First-principles data

With r2SCAN+SOC, we obtain for VN in P63mc (at 8 GPa) an electronic density of states near the Fermi level (within about 0.2 eV) of 0.433 states/eV per atom and a mean carrier speed at the Fermi energy of 2.405 10⁵ m/s.
With GFN1-xTB (tight binding), we obtain for ordered W0.5Mo0.5Se2 in P-6m2 (under biaxial strain of +3% in the (0001) plane, other dimensions fixed) a lowest optical-branch frequency at the BZ center (negative for an imaginary mode) of 16.14 cm-1.
Calculations on HfTiSe4 in R-3m with PBEsol yield a crystallographic density D_x of 7.538 g/cm3, an average nearest-neighbour interatomic distance of 2.598 angstrom, a unit-cell parameter a of 4.865 angstrom, a c-axis lattice parameter of 17.48 angstrom and an average Se-site bond length (first coordination sphere) of 2.964 angstrom.
Calculations on ordered ZnSe0.75Te0.25 in P3m1 with LDA yield a m_h* (harmonic average over directions) of 0.236 m_0.
Calculations on ScGaO3 in R32 with r2SCAN yield a V/N of 10.7 Å^3/atom.
Calculations on tetragonal LaOCl in P4/nmm with PBEsol+D3(BJ) yield a calculated minimum direct band gap of 4.036 eV.
With PBEsol, we obtain for alpha-germanium(II) sulfide a m_h* (harmonic average over directions) of 0.527 m_0. In experiments on it, the hole mass is 2.44 m_e (orthorhombic layered, along c, 77 K, ARPES).
Calculations on Ru2PS2Br in P2_1 (biaxially strained by +0.75% in the (001) plane) with LDA yield an E_strained − E_unstrained of 2.131 meV per atom and a mean in-plane stress (negative in compression) of 2.872 GPa.